DFT results

PtCu₃ (space group Pm3̄m, no. 221), gallium substituting for platinum, on 1 of 8 sublattice sites / r²SCAN / lattice parameter a: 3.679 Å / average nearest-neighbor distance at the 12-coordinate dopant site: 2.587 Å / ΔV/V (per-atom volumes): -0.355 %
Zr4SnSe10 (space group C2/m), sheet, 1 layer / r²SCAN+D3(BJ) / cleavage energy E_cl: 0.33 J/m^2
Rh3Al (space group P4/mbm), Pb substituting for Al, 1 in 8 / HSE06 / DOS within ~0.4 eV of E_F: 0.526 states/eV per atom
Sr₃Mg₂Al₄ (space group C2/m, no. 12) / PBEsol / DOS within ~0.2 eV of E_F: 0.593 states/eV per atom
Cs2ReFBr5 (space group I4mm), (100) surface, 14.9 Å film / PBEsol (remark: not the ground state) / highest spin moment of any atom: 1.515 Bohr magnetons
TiCo (space group Pnma, no. 62), (1 0 0) surface plane, film thickness 13.0 Å / HISS (remark: doubtful: it includes the strain energy of another functional's geometry) / surface energy: 2.58 J/m^2
CuSbTe (space group P213) / HSE06 / DOS within ~0.4 eV of E_F: 0.449 states/eV per atom
KLiO (space group Cmce, no. 64), (0 0 1) surface plane, film thickness 9.6 Å / r²SCAN+D3(BJ)-ATM / surface energy: 1.08 J/m^2
ZnS (zinc(II) sulfide) (space group Cm, no. 8), ruthenium substituting for zinc (site 3 of 5), on 1 of 15 sublattice sites / r²SCANh (remark: doubtful: a missing or small moment may come from starting with too little spin, or none) / calculated largest energy gap near the Fermi level: 0.466 eV / calculated E_LUMO − E_HOMO: 0.000 eV / total magnetization of the cell: 2 Bohr magnetons / highest spin moment of any atom: 1.369 Bohr magnetons; vs measured: undoped ZnS (sphalerite, F-43m): band gap 3.6 eV (at Γ)
La2Ir3AgGa4 (space group P-4m2) / SCAN+rVV10 / DOS within ~0.4 eV of E_F: 0.651 states/eV per atom
BaCoNiP₂ (space group I4̄m2, no. 119), (1 0 0) surface plane, film thickness 7.6 Å / r²SCAN / WF: 3.61 eV
Ni2HfGe2 (space group I4/mmm), (100) surface, 3.8 Å film / r²SCAN+rVV10 / DOS within ~0.2 eV of E_F: 0.642 states/eV per atom
V₄W (space group R3̄m, no. 166), (112̄0) surface plane, film thickness 8.5 Å / r²SCAN+SOC / DOS within ~0.2 eV of E_F: 1.248 states/eV per atom
Fe₅Pt₂PdNi₂ (space group P4mm, no. 99) / PBEsol / DOS within ~0.4 eV of E_F: 0.843 states/eV per atom / spin polarisation of the electronic states near the Fermi level: -46.25 % / highest spin moment of any atom: 2.809 Bohr magnetons
half-Heusler TaCoSn / r²SCAN / lattice parameter a: 5.922 Å; vs measured: a = 5.94 Å
La2Ni4AgP3 (space group P-4m2), neutral Ag-on-Ni antisite (site 1 of 3), 30-atom cell / r²SCAN / average nearest-neighbor outward relaxation at the defect site: 0.171 Å / largest host-atom relaxation distance: 0.171 Å
Hf₇C₂N₅ (space group I4/mmm, no. 139), molybdenum substituting for hafnium (site 3 of 4), 14.3% Mo-doped / r²SCAN / lattice parameter a: 3.191 Å / c: 31.92 Å / average nearest-neighbor distance at the 6-coordinate dopant site: 2.275 Å / ΔV/V (per-atom volumes): -2.103 %
Ag₂CuAl₂ (space group R3̄m, no. 166), neutral copper interstitial, supercell of 35 atoms / HSE06 (remark: doubtful: the cells may differ in a second way, such as a distortion that only some of them made, so their differences needn't come from the stated change) / DOS within ~0.4 eV of E_F: 0.228 states/eV per atom
BaPd₂PSb (space group I4/mmm, no. 139) / r²SCAN+SOC / DOS within ~0.4 eV of E_F: 0.413 states/eV per atom
Fr5Br4I (space group Immm), (100) surface, 10.5 Å film / HSE06 / VBM depth below vacuum: 5.70 eV
LuH3 (space group P-3c1) / vdW-DF-C09 / calculated E_LUMO − E_HOMO: 0.000 eV
MnFe2Al (space group F-43m) / PBEsol+DMFT / largest lasting magnetic moment of any d shell in the paramagnetic regime: 2.283 Bohr magnetons / largest instantaneous d-shell magnetic moment: 2.875 Bohr magnetons
IrSF (space group P3m1, no. 156), 2D form, 4-layer stack / MS2 (remark: doubtful) / VBM depth below vacuum: 3.97 eV
Au₂N₄TeSe (space group P1, no. 1) / r²SCAN+D3(BJ) / bulk modulus K: 11 GPa